DFT-r2SCAN gives the (01-13) surface plane of Al6CuFe2Pd3 in P-3m1 a surface energy per unit area of 1.57 J/m².
DFT-r2SCAN predicts that F8HfMn in P42/mmc has a formation energy per atom of -3.29 eV atom⁻¹.
DFT-r2SCAN predicts that MnFePd2 in P4/mmm has a ρ of 9.32 g/cm^3, an energy relative to the most stable decomposition products of 91 meV atom⁻¹, a cohesive energy of 4.28 eV atom⁻¹ and a density of states at the Fermi energy of 0.57 per eV per atom.
vdW-DF3-opt2 predicts that BiMgNaSeSr in P4/nmm has a ρ of 4.85 g/cm^3 and an energy relative to the most stable decomposition products of 36 meV atom⁻¹.
DFT-r2SCAN gives Nb5O6 in P4/mmm a bulk elastic modulus of 190 GPa.
DFT-HSE06 gives BiO4Ru in Pbcn a theoretical bandgap of 1.46 eV.
DFT-r2SCAN gives Re6TaZn2Zr3 in P3m1 a bulk elastic modulus of 236 GPa.
DFT-r2SCAN gives Cu4O3 in I41/amd a ρ of 6.06 g/cm^3, an energy relative to the most stable decomposition products of 13 meV atom⁻¹ and a cohesive energy of 4.09 eV atom⁻¹. Measurements on Cu4O3 (I41/amd) find a density of 6.04 g/cm³ (paramelaconite, tetragonal).
r²SCAN+U gives Fe3GaO9Rh2 in R-3c (remark: the magnetic order is undecided) a maximum atomic magnetic moment μ_max of 3.77 Bohr magnetons, a saturation magnetization of 0.36 T and a magnetic energy difference ΔE = E_other − EFM (lowest-energy other order) of -274 meV per magnetic atom.
DFT-r2SCAN predicts that O4SeTe in Ima2 has a formation energy per atom of -0.90 eV atom⁻¹.
DFT-HSE06 gives Ge2O6Si in Pbcn a theoretical minimum direct band gap of 5.02 eV, a ρ of 5.80 g/cm^3 and an energy relative to the most stable decomposition products of 117 meV atom⁻¹.
r²SCAN+rVV10 gives GeIn2Se5 in Pc a magnetic moment of 0.00 Bohr magnetons per atom.
DFT-r2SCAN predicts that the (10-11) surface of WC-type MoN in P-6m2 has a surface energy per unit area of 1.79 J/m².
DFT-r2SCAN gives Ge7Zr in Cmcm a ρ of 5.93 g/cm^3, an energy relative to the most stable decomposition products of 38 meV atom⁻¹, a cohesive energy of 4.30 eV atom⁻¹ and a density of states at the Fermi energy of 0.12 per eV per atom.
DFT-r2SCAN predicts that InO3Ru in Pnma has a maximum atomic magnetic moment μ_max of 0.62 Bohr magnetons, a saturation magnetization of 0.21 T, an abs((N_↑ − N_↓)/(N_↑ + N_↓)) at EF of 100 % and a magnetic energy difference ΔE = E_other − EFM (lowest-energy other order) of 19 meV per magnetic atom.
r²SCAN+rVV10 gives BiOS in P1 a theoretical bandgap of 0.43 eV.
r²SCAN+U gives Li3Co2CrO6 in P-3m1 a bulk elastic modulus of 155 GPa.
r²SCAN+U predicts that cuprous ferrite (CuFeO2) in I41/amd has a mean atomic volume of 10.2 Å³/atom. In the lab, CuFeO2 (R-3m) shows a volume of 11.41 Å³/atom (diffraction).
DFT-r2SCAN gives MgCdO2 in R-3m a bulk elastic modulus of 154 GPa.
r²SCAN, harmonic predicts that B26P3 in P-1 has a softest optical mode frequency at the Γ point (r2SCAN, negative for an unstable mode) of 143 cm^-1, a highest q = 0 phonon frequency from the analytic part of the r2SCAN dynamical matrix of 1124 cm^-1, a DFT (r2SCAN) frequency of the lowest-lying period-doubling lattice mode (imaginary taken as negative) of -111 cm^-1, a largest imaginary phonon frequency (r2SCAN, given as negative, 0 if none) of -111 cm^-1 and a max. phonon freq. (r2SCAN) of 1135 cm^-1.
DFT-r2SCAN predicts that Al2Co2Ge2Mn2Sr in P4mm has a formation energy per atom of -0.36 eV atom⁻¹.
DFT-r2SCAN gives Cr7Ge in C2/m (remark: the magnetic order is undecided) a magnetic moment of 0.00 Bohr magnetons per atom.
r²SCAN+U predicts that CrCuNi2O6 in P-1 has a formation energy per atom of -1.29 eV atom⁻¹.
DFT-r2SCAN gives InO5RhTi in P1 a formation energy per atom of -2.05 eV atom⁻¹.
r²SCAN+rVV10 predicts that BeGe2P2 in P1 has a magnetic moment of 0.00 Bohr magnetons per atom.
PBEsol+DMFT at 600 K predicts that B2MnO8Si2 in P-3 (double counting: following, bands: pbesol, kelvin: 600) has a magnetic-ion character at the poorer band edge in DMFT, set to 0 if gapless or if a wide band determines the gap of 71 %.
DFT-PBEsol gives CoMoN2 in P63/mmc a bulk elastic modulus of 355 GPa.
the RPA on the volume (on r²SCAN's orbitals) gives BiVO4 in Pbcn a V0 (RPA) of 13.42 Å³/atom. When it is measured, the volume is 13.46 Å³/atom (diffraction).
DFT-r2SCAN gives CoMnFeCrN4 in Pmma a formation energy per atom of -0.34 eV atom⁻¹.
r²SCAN+rVV10 predicts that As2SnTe4 in R-3m has a magnetic moment of 0.00 Bohr magnetons per atom.
r²SCAN+U+rVV10 gives NdNi2O6Sb in P212121 (remark: 4f moments left out) a magnetic moment of 0.00 Bohr magnetons per atom.
DFT-r2SCAN predicts that the (010) surface of YZn2 in Imma has a surface energy per unit area of 1.35 J/m².